Computed values

r2SCAN+U gives Ni3V2O8 (space group R-3m) a maximum local moment m$_{max}$ of 1.69 Bohr magnetons, a magnetization of 0.00 T and an energy gain of the FM state over the most stable alternative spin configuration of -2 meV per magnetic atom. In the lab, Ni3V2O8 (Cmce) shows an ordered moment of 2.28 μB (single crystal, for Ni, 0.1 K, single-crystal neutron diffraction).
r2SCAN+rVV10 gives a (100)-oriented surface of W$_{10}$Ta$_{5}$Rb$_{4}$N$_{20}$ (space group #25) an electron work function of 2.09 eV.
a hydrogen-like model (on r2SCAN's band mass) predicts that a Be dopant on an Al site (Be$_{Al}$) in chalcopyrite AlInAs$_{2}$ (space group #122) (remark: a hydrogen-like estimate) has an acceptor level above the VBM of 0.04 eV and an energy separation between the deepest defect level and the nearest band edge of 0.04 eV.
HSE06 with spin-orbit coupling predicts that Cu$_{2}$BaTe$_{2}$ (space group #62) has a calculated band gap E$_{g}$ of 1.10 eV.
DFT-r2SCAN predicts that a (01$\bar{1}$2)-oriented surface of CaLi$_{4}$Si$_{2}$S$_{2}$ (space group #164) (remark: may be polar) has a surface formation energy of 0.72 J/m^2.
DFT-HSE06 predicts that orthorhombic perovskite barium titanate has a magnetic moment of 0.00 μB/atom.
G0W0 with the Bethe-Salpeter equation (from r2SCAN) gives Dy$_{4}$O$_{5}$S (space group #164) (remark: estimated for the indirect exciton, with the direct one at 4.70 eV; 4f levels left out) a calculated G0W0+BSE optical gap of 4.61 eV.
DFT-r2SCAN gives a (001)-oriented surface of HfMgAg$_{2}$O$_{4}$ (space group #15) a surface formation energy of 0.90 J/m^2.
DFT-HSE06 gives ZrTlKF$_{8}$ (space group #15) an E$_{form}$ of -3.02 eV per atom.
DFT-r2SCAN predicts that a (111)-oriented surface of NiCo$_{2}$Ti (space group #123) has an electron work function of 4.72 eV.
DFT-r2SCAN predicts that a (011)-oriented surface of germanium dioxide (space group #60) has a surface formation energy of 1.38 J/m^2.
DFT-r2SCAN predicts that strontium aluminate (space group #5) has a r2SCAN high-frequency relative permittivity of 2.75.